Simulation summary

formula  space group  case  theory  remark  result  experimental value
LaZnCd  P63/mmc  -  PET-OMat-S (machine-learned potential)  -  B$_0$ 47 GPa  -
MoSiSb  I4mm  -  PET-OMAD-S (machine-learned potential)  -  elastic stiffness coefficient c$_{44}$ 75.18 GPa; ν$_{VRH}$ 0.264; speed of sound (longitudinal, polycrystalline) 5.590 km s⁻¹; transverse elastic wave velocity in the polycrystal 3.165 km s⁻¹; θ$_D$ from the mean sound velocity 411.7 K  -
O  Cmcm  at 3 GPa  rVV10  -  wavenumber of the lowest-lying optical phonon at the Brillouin zone centre (negative if imaginary) 142.8 1/cm  -
SnGeSiN4  Imma  -  r2SCAN meta-GGA  -  wavenumber of the lowest-lying optical phonon at the Brillouin zone centre (negative if imaginary) 102.3 1/cm; mean phonon thermal conductivity κ$_{ph}$ at a temperature of 300 K 23.64 W/(m K); orientation-averaged phonon thermal conductivity at 300 K for isotopically pure material 24.64 W/(m K)  -
MgBe2SeS2  Cc  -  DFT-LDA  -  calculated lowest direct band-gap energy E$_{dir}$ 2.862 eV  -
Rb$_2$LiGaF$_6$  Fm$\bar{3}$m  -  r2SCAN meta-GGA  -  lattice constant a 8.155 angstrom; calculated density 4.429 g/cc; average nearest-neighbor distance 2.133 angstrom  a = 8.208 Å (powder, X-ray diffraction)
AgHg$_2$GaSe$_4$  I$\bar{4}$2m  -  GGA-PBEsol  -  heat of formation -0.31 eV atom⁻¹  -
ZrSi$_2$O$_6$  P$\bar{3}$1m  -  mBJ  -  calculated electronic band gap 4.86 eV  -
ScAgSe$_2$  P$\bar{4}$2$_1$m  -  DFT-LDA  -  wavenumber of the lowest-lying optical phonon at the Brillouin zone centre (negative if imaginary) 52.31 1/cm  -
TiRhCuSn  F$\bar{4}$3m  -  SCAN  -  heat of formation -0.53 eV atom⁻¹  -
RuPt  P4/mmm  -  AM05  doubtful: it includes the strain energy of another functional's geometry  mixing energy relative to Pt and Ru in the Fm$\bar{3}$m structure 11.85 meV per atom  -
KCdP  P6$_3$/mmc  -  HSE06 hybrid DFT  -  calculated lowest direct band-gap energy E$_{dir}$ 0.967 eV  -
SrAuZn  Imma  -  GGA-PBEsol  -  electrical resistivity at 300 K 26.8 μΩ·cm  -
TiMo$_3$S$_5$Se$_3$  P3m1  -  GGA-PBEsol  doubtful: it includes the strain energy of another functional's geometry  heat of formation -0.78 eV atom⁻¹  -
La$_2$InSn$_3$Al$_4$  Amm2  on the lattice of La2InGa3Al4  r2SCAN meta-GGA  without LO-TO splitting  top zone-centre optical mode 369 1/cm  -
Be$_4$Zn$_4$S$_7$Se  P3m1  -  PET-OMat-S+D3(BJ) (machine-learned potential)  -  wavenumber of the lowest-lying optical phonon at the Brillouin zone centre (negative if imaginary) 39.58 1/cm  -
RbAsS2  Cc  +2% biaxial strain in the (010) plane  TPSS  -  calculated electronic band gap 2.15 eV  -
SrAg$_5$  F$\bar{4}$3m  at 0.5 GPa  HSE06 hybrid DFT  -  calculated electronic band gap 0.00 eV  -
RhAuSn2  P-3m1  on the lattice of NiAuSn2  DFT-LDA  -  average DOS within approximately ±0.2 eV of the Fermi level 0.374 states/eV per atom; Fermi velocity averaged over the Fermi surface 9.369 10⁵ m/s  -
Nb2TiMo  Fm-3m  on the lattice of Nb2WMo  DFT-LDA  -  average DOS within approximately ±0.2 eV of the Fermi level 1.482 states/eV per atom; Fermi velocity averaged over the Fermi surface 4.420 10⁵ m/s  -
CuIn$_2$  R$\bar{3}$m  -  PET-MAD-S 1.6 (machine-learned potential)  -  mean atomic volume 20.6 Å3/atom  -
LaPt$_4$Pd  F$\bar{4}$3m  -  r2SCAN meta-GGA  -  calculated electronic band gap 0.00 eV  -
LiSrP  P-6m2  -  AM05  -  wavenumber of the lowest-lying optical phonon at the Brillouin zone centre (negative if imaginary) 129.2 1/cm  -
AuInTe$_2$  P1  -  rVV10  -  Hill-averaged shear modulus G$_H$ 9.68 GPa; Hill Young's modulus E$_H$ 25.93 GPa; highest Gamma-point phonon wavenumber of the calculated cell 163.7 1/cm; ν$_{VRH}$ 0.340  -
monoclinic AlNbO4  C2/m  -  r2SCAN meta-GGA  -  static dielectric constant ε$_0$ 12.4  static permittivity 12 (ceramic, microwave frequency)
Ti$_3$Ru  Immm  -  r2SCAN+rVV10  -  heat of formation -0.44 eV atom⁻¹  -
YFI2  P63/mmc  +3% biaxial strain in the (11-20) plane  r2SCAN+D3(BJ)  -  wavenumber of the lowest-lying optical phonon at the Brillouin zone centre (negative if imaginary) 10.23 1/cm  -
InCu$_3$O$_2$  P2  -  r2SCAN meta-GGA  -  heat of formation -0.49 eV atom⁻¹  -
LaLuCu2O2Se2  P4mm  -2.4% uniaxial strain along [100]  r2SCAN meta-GGA  -  wavenumber of the lowest-lying optical phonon at the Brillouin zone centre (negative if imaginary) 48.92 1/cm; one-third of the trace of the high-frequency dielectric tensor 7.311; orientationally averaged refractive index in the long-wavelength limit 2.704  -
VMnGa  I4mm  -1.5% uniaxial strain along [001]  LAK  -  average DOS within approximately ±0.2 eV of the Fermi level 0.934 states/eV per atom; Fermi velocity averaged over the Fermi surface 2.518 10⁵ m/s; strain energy 1.587 meV per atom; stress along the uniaxial loading direction (positive for tension) -1.881 GPa  -
SrAl2C2  P-3m1  -1% biaxial strain in the (0001) plane  r2SCAN meta-GGA  -  mean atomic volume 13.9 Å3/atom  -
MgZnSeTe  R3m  -  GGA-PBEsol  -  hole conductivity effective mass (directional harmonic mean) 0.249 m_0; Hill-averaged shear modulus G$_H$ 18.14 GPa; Hill Young's modulus E$_H$ 48.42 GPa; elastic stiffness coefficient c$_{11}$ 81.31 GPa; elastic stiffness coefficient c$_{12}$ 37.49 GPa  -